First-principles data

In2AlN3 (P-3m1), (0001) in-plane biaxial strain of +0.8% by r²SCAN -> cell volume per atom 11 Å³ per atom
Na2YInO4 (P2/m) by r²SCAN -> lowest Γ-point phonon frequency excluding acoustic modes (imaginary reported as negative) 108.0 cm-1, mean electronic dielectric constant ε∞ 3.493, isotropically averaged refractive index n(λ → ∞) 1.869
Ba2Cu2CoO2S2 (I4/mmm), at a pressure of 3 GPa by HSE -> magnetic moment 0.3 Bohr magnetons per atom
MgCuAgSiSe4 (I-4) by BEEF-vdW -> average electron effective mass 0.12 m₀
BaIr3B2 (P6/mmm) by AM05+U -> cell volume per atom 14 Å³ per atom
Nb2CrMn (Fm-3m), +2% [001] uniaxial strain by GGA-PBEsol (remark: without LO-TO splitting) -> ω_max(Γ) 265 cm-1
Na2AsPS4 (P1), +2% [001] uniaxial strain by optB86b-vdW -> cell volume per atom 23 Å³ per atom
NaTbO2 (I41/amd) by r²SCAN -> maximum site-projected spin moment 5.884 μ_B
D022-Mn3Ga (I4/mmm), +2% uniaxial strain along [001], other dimensions held by optB88-vdW -> average DOS within approximately ±0.2 eV of the Fermi level 0.785 states/eV per atom, mean carrier speed at the Fermi energy 2.839 10⁵ m/s, degree of spin polarisation around EF -56.58 %, maximum site-projected spin moment 2.994 μ_B [measured: unstrained Mn3Ga (I4/mmm): ordered moment = 2 μB (powder, for Mn, neutron diffraction)]
ordered Mg0.5Zn1.5Ag (P6/mmm) by rev-vdW-DF2 -> cell volume per atom 17 Å³ per atom
HfPtAl (P63/mmc) by HISS -> lowest Γ-point phonon frequency excluding acoustic modes (imaginary reported as negative) -69.52 cm-1
LiAgGa2Se3Te (P1) by r²SCAN (remark: without LO-TO splitting) -> ω_max(Γ) 326 cm-1